When HfZrSnTe6 (P3m1) is calculated with r2SCAN+D3(BJ), the density of states N(E) averaged over approximately E$_F$ ± 0.2 eV is 0.213 states/eV per atom.

When IrCuAl$_4$ (P4/mmm) is calculated with DFT-PBE, the density of states N(E) averaged over approximately E$_F$ ± 0.2 eV is 0.394 states/eV per atom.

When a two-dimensional structure of HfSSe (+0.8% uniaxial strain along the shortest lattice vector) is calculated with DFT-PBE, the IP is 5.93 eV.

We ran GFN1-xTB (tight binding) on Ga$_2$AlPAs$_2$ (I$\bar{4}$m2) (+1% (001) biaxial strain) and found that its E$_{strain}$ is 1.229 meV per atom and its mean in-plane stress σ$_∥$ (positive = tensile) is 0.852 GPa.

When Cu$_2$ZnSiS$_4$ (Pmn2$_1$) (biaxially strained by -3.6% in the (001) plane, cell otherwise fixed) is calculated with PET-OMat-S (machine-learned potential), the E$_{strain}$ is 29.95 meV per atom and the mean in-plane stress σ$_∥$ (positive = tensile) is -7.825 GPa.

When CsCl-type AlNi is calculated with SCAN, the density of states N(E) averaged over approximately E$_F$ ± 0.2 eV is 0.403 states/eV per atom and the mean Fermi velocity ⟨v$_F$⟩ is 7.483 10⁵ m/s.

When W$_{12}$Pt$_2$AgAl (P2/m) is calculated with EAM (force field) (remark: without LO-TO splitting), the highest-frequency Γ mode without LO–TO splitting is 288 cm^-1.

When alpha-quartz SiO2 (P3221) is calculated with non-SCC DFTB (tight binding), the shear modulus (VRH average) is 35.06 GPa, the modulus of elasticity (Hill average) is 71.43 GPa, the energy difference ΔE with respect to the P3121 phase is 0.00 meV per atom, the ν$_H$ is 0.019, the longitudinal wave velocity of the polycrystalline aggregate is 5.140 km/s and the aggregate shear-wave velocity V$_S$ is 3.600 km/s. Measurements on SiO2 (P3221) find a shear modulus of 44.1 GPa (single crystal, Hill average of measured single-crystal constants), a Young's modulus of 75.8 GPa (quartz, single crystal, whisker, 2-10 micron), a Poisson's ratio of 0.077 (α, isotropic aggregate average), a longitudinal speed of sound of 6.05 km/s (α-quartz, 298 K) and a transverse speed of sound of 4.09 km/s (295 K, Voigt-Reuss-Hill average of measured elastic constants).

We ran DFT-r2SCAN on InSb-I (biaxially strained by +3% in the (001) plane, cell otherwise fixed) (remark: without LO-TO splitting) and found that its highest-frequency Γ mode without LO–TO splitting is 161 cm^-1. When unstrained InSb (F-43m) is measured, the highest zone-centre phonon is 179.5 cm⁻¹ (300 K, THz-TDS and far-FTIR reflectivity).

When ordered In$_{0.5}$Al$_{0.5}$N (P3m1) (-1% (0001) biaxial strain) is calculated with PET-OMAD-S (machine-learned potential), the cell volume per atom is 12.7 Å³ per atom.

We ran SevenNet-l3i5 (machine-learned potential) on ordered Zr$_{0.8}$Ti$_{0.2}$O$_2$ (R$\bar{3}$m) and found that its bulk modulus K is 235 GPa.

We ran PET-MAD-S 1.6 (machine-learned potential) on ordered Cs$_{0.5}$Rb$_{0.5}$I$_4$ (Pc) and found that its bulk modulus K is 7 GPa.